DFT results

PET-OMAD-S (machine-learned potential) run on half-Heusler CoTiAs finished: mean atomic volume = 14.2 Å^3/atom
DFT (LDA) run on Al2B2N3As (space group Cm, No. 8) finished: mean atomic volume = 11.4 Å^3/atom
DFT-PBE run on Se (space group C2/m, No. 12), 6 GPa finished: mean atomic volume = 21.1 Å^3/atom; vs experiment: Se (P21/c) at ambient pressure: volume 30.28 Å³/atom (diffraction)
DFT-PBEsol run on Y2O2Te (space group I4/mmm, No. 139), (001) biaxial strain, ε = +1% finished: mean atomic volume = 18.9 Å^3/atom
DFT-r2SCAN run on AlYSc2O6 (space group R32) finished: mean atomic volume = 12.0 Å^3/atom
DFT-PBE run on PdKCsF6 (space group F-43m, No. 216) finished: mean atomic volume = 20.1 Å^3/atom
DFT-PBEsol run on InPS4 (space group I-4), +1.5% biaxial strain in the (100) plane finished: mean atomic volume = 24.4 Å^3/atom; vs experiment: unstrained InPS4 (I-4): volume 23.87 Å³/atom (diffraction)
DFT-PBE run on ZnTlY3P4 (space group P-43m, No. 215), +1.6% axial strain in the [111] direction finished: mean atomic volume = 30.3 Å^3/atom
DFT (LDA) run on Fe3CoB2 (space group Fmm2) finished: mean atomic volume = 8.3 Å^3/atom
DFT-PBEsol run on SiGe2N4 (space group P21/m), at 12 GPa finished: mean atomic volume = 11.1 Å^3/atom
TPSS run on AlInAsSb (space group P-4m2, No. 115) finished: mean atomic volume = 29.3 Å^3/atom
PBE+D3 run on La2LuAlO6 (space group C2/m), -0.8% uniaxial strain along [001] finished: mean atomic volume = 12.8 Å^3/atom